First-principles data

Al6Ge5 in R-3c | r2SCAN | atomic volume: 20 Å^3/atom
LaZn₃As₃ in P3̄m1 | r2SCAN | atomic volume: 22 Å^3/atom [experiment: LaZn3As3 (Pnma): volume 21.41 Å³/atom (296 K, diffraction)]
AgPd₇O₁₂ in P2/m | r²SCAN+U | mass density: 7.60 g/cm³ | decomposition energy ΔE_d (compound minus competing phases): 38 meV atom⁻¹
HfNi₃Cu₂ in R3m | r2SCAN | atomic volume: 12 Å^3/atom